Simulation summary

[PBE+D3] Cu3Ba4Ge20 [Pm-3n, cubic]: volume = 22.5 Å³ per atom [observed: volume 22.53 Å³/atom (diffraction)]
[MS2] beryllium hexaaluminate (BeAl6O10) [P2_1/c, monoclinic]: volume = 8.6 Å³ per atom